strontium lead fluoride (SrPb2F6) in Immm, orthorhombic
functional: N12
remark: doubtful
directional harmonic mean hole mass ⟨1/m_h*⟩⁻¹: 3.208 mₑ

hafnium sulfide (HfS2) in Fd-3m, cubic
functional: optB88-vdW
volume per atom: 22.8 Å³/atom

MgZn2S3 in I-4m2
functional: PBEsol
remark: without LO-TO splitting
ω_max(Γ): 386 1/cm

intermetallic AgCdBi in C2/m, monoclinic, lattice fixed to that of AgZnBi
functional: HSE06
lowest optical-branch frequency at the BZ center (negative for an imaginary mode): 22.78 1/cm

ordered Sb2Se0.5S0.5 in P-1, triclinic
functional: r2SCAN+rVV10
formation energy: -0.05 eV atom⁻¹

molybdenum telluride (MoTe2) in P-6m2, hexagonal
functional: rVV10
remark: without LO-TO splitting
ω_max(Γ): 273 1/cm
experiment: MoTe2 (P63/mmc): highest zone-centre phonon = 290 cm⁻¹ (micro-Raman)

ordered W0.5Mo0.5SiC2 in P3m1, trigonal
functional: PBEsol
DOS within ~0.2 eV of E_F: 0.391 states/eV per atom

aluminum antimonide (AlSb), under biaxial strain of +1.5% in the (110) plane, other dimensions fixed
functional: PBEsol
remark: doubtful
average electronic part of the relative permittivity: 12.39
static refractive index n(0) averaged over directions: 3.520
experiment: unstrained AlSb (F-43m): electronic permittivity = 10.24; unstrained AlSb (zincblende, F-43m): refractive index = 3.4 (at 785 nm)